First-principles data

formula & space group & case & method & remark & result & experiment \\
\hline
Y$_2$C$_3$N$_6$ & C2/m & - & DFT (r2SCAN) & doubtful & hole mass (harmonic mean over directions) 1.569 m_e & - \\
Ir$_2$Cu$_3$ & C2/m & - & OFR2 & - & volume 13 Å³/atom & - \\
BeZn$_4$S$_3$Te$_2$ & R3m & +2% (10$\bar{1}$0) biaxial strain, out-of-plane dimension fixed & r²SCAN+D3(BJ)-ATM & - & energy relative to the unstrained cell 8.311 meV/atom; mean in-plane stress, positive in tension 2.918 GPa & - \\
BeHgS$_2$ & Pmn2$_1$ & - & PBEsol on HSE06 bands + SOC & doubtful & hole mobility at 300 K (mean over directions) 18.32 cm²/(V s) & - \\
BiSbTe$_3$ & Cm & - & PET-OMAD-S+D3(BJ) (machine-learned potential) & - & bulk modulus 38 GPa & - \\
magnesium telluride & R3m & - & DFT-PBEsol & - & volume 33 Å³/atom & MgTe (P63mc): volume 33.00 Å³/atom (diffraction) \\
RbMgTlF$_4$ & I4mm & at the lattice parameters of KMgTlF$_4$ & rSCAN & - & computed smallest direct gap 4.483 eV & - \\
NaHf$_2$N$_3$ & P$\bar{3}$m1 & (0001)-plane biaxial strain: -0.5% & vdW-DF3-opt2 & without LO-TO splitting & highest zone-center phonon frequency 640 cm-1 & - \\
Ca2AgGaTe4 & I-42m & - & DFT-PBEsol & - & hole mass (harmonic mean over directions) 1.589 m_e & - \\
CsRbOsO$_2$F$_4$ & Cm & +3% (001) biaxial strain, out-of-plane dimension fixed & DFT (r2SCAN) & doubtful: two programs disagree under PBEsol & shortest distance from Cs to its first shell of neighbours 3.122 Å & - \\
Hf$_3$RuCN$_3$ & Pm$\bar{3}$m & - & MACE-MPA-0 (machine-learned potential) & - & shear modulus (Hill average) 135.5 GPa; Young's modulus (Hill average) 345.8 GPa; elastic constant C11 489.8 GPa; elastic constant C12 141.1 GPa; elastic constant C44 114.4 GPa; Poisson's ratio (Hill average) 0.276 & - \\
LaAuGa$_6$ & P4/mmm & - & PET-OMAD-S (machine-learned potential) & - & shear modulus (Hill average) 15.56 GPa; Young's modulus (Hill average) 43.58 GPa; elastic constant C11 80.86 GPa; elastic constant C12 75.38 GPa; elastic constant C13 59.33 GPa; elastic constant C33 108.1 GPa & - \\
Pb$_3$Sn$_3$S$_2$Se$_4$ & P$\bar{3}$m1 & uniaxial strain ∥ [1$\bar{1}$00]: +0.75% & rev-vdW-DF2 & - & volume 28 Å³/atom & - \\
SnHfSi$_2$O$_8$ & Cmmm & - & hybrid DFT (HSE06) & - & computed smallest direct gap 4.727 eV & - \\
tetragonal SrCa2LiN & P4/mmm & in the unit cell of SrCa2AgN & DFT (r2SCAN) & - & density of states within about 0.2 eV of the Fermi level 0.646 states/eV per atom; Drude plasma energy (mean over directions) 3.496 eV; Drude plasma energy (in the basal plane) 3.439 eV; Drude plasma energy (along c) 3.607 eV; resistivity times mean free path, ρλ (mean over directions) 17.32 10⁻¹⁶ Ω m²; resistivity times mean free path, ρλ (in the basal plane) 18.12 10⁻¹⁶ Ω m² & - \\
B$_5$P$_3$Sb$_2$ & R3m & - & DFT (r2SCAN) & - & volume 14 Å³/atom & - \\
WSi$_5$C$_6$ & P3m1 & - & hybrid DFT (HSE06) & - & elastic constant C33 553.0 GPa; elastic constant C44 131.1 GPa; Poisson's ratio (Hill average) 0.211; longitudinal speed of sound in a polycrystal 9.525 km/s; transverse speed of sound in a polycrystal 5.763 km/s; elastic Debye temperature 860.8 K & - \\
ordered Ag$_2$LiIn$_{0.5}$Ga$_{0.5}$ & P4/mmm & - & DFT (r2SCAN) & - & lowest optical phonon at the zone centre (negative if imaginary) 46.71 cm⁻¹ & - \\
HfSn2S4Se2 & P-3m1 & - & HSE06+D3(BJ) & - & computed smallest direct gap 1.979 eV; hole mass (harmonic mean over directions) 0.474 m_e & - \\
Be$_4$CdTe$_5$ & I$\bar{4}$m2 & uniaxial strain ∥ [001]: -0.8% & DFT-PBEsol & - & volume 24 Å³/atom & - \\
Ga4SnAs2Se & I-42m & - & M08-HX & - & computed band gap 3.2 eV & - \\
TaAuCuZn & F$\bar{4}$3m & - & DFT-PBEsol & - & elastic constant C44 65.70 GPa; Drude plasma energy (mean over directions) 4.658 eV; resistivity times mean free path, ρλ (mean over directions) 12.48 10⁻¹⁶ Ω m²; Poisson's ratio (Hill average) 0.442 & - \\
Ti$_2$Co$_3$NiAl$_6$ & I4mm & external pressure of 3 GPa & DFT (r2SCAN) & - & density of states within about 0.4 eV of the Fermi level 0.565 states/eV per atom & - \\
InVSe$_2$ & P$\bar{6}$m2 & - & DFT (r2SCAN) & - & volume 22 Å³/atom & - \\
In$_2$BP$_3$ & I$\bar{4}$m2 & (001)-plane biaxial strain: -3.6% & DFT-PBEsol & doubtful: the gap is so narrow that the bands may be crossed or inverted & computed band gap 0.1 eV & - \\
NaHgSbSe$_4$ & I$\bar{4}$ & - & DFT-PBEsol & - & elastic constant C44 2.32 GPa & - \\
NiAg$_2$Cu$_3$ & P2/m & - & DFT-PBEsol & without LO-TO splitting & highest zone-center phonon frequency 250 cm-1 & - \\
L10 VPt & - & uniaxial strain ∥ [001]: -1% & DFT (r2SCAN) & - & lowest optical phonon at the zone centre (negative if imaginary) 175.8 cm⁻¹ & - \\
CsNaLiTaS$_4$ & I$\bar{4}$ & external pressure of 1 GPa & DFT-PBEsol & - & static dielectric constant 8 & - \\
BaLa & P$\bar{6}$m2 & - & DFT (LDA) & - & density of states within about 0.2 eV of the Fermi level 1.873 states/eV per atom & - \\
SbBiTeSe$_2$ & Cm & - & r²SCAN+D3(BJ) & - & volume 30 Å³/atom & - \\
barium yttrium oxide & Fd$\bar{3}$m & (110)-plane biaxial strain: +2.25% & WC & - & computed band gap 3.2 eV & - \\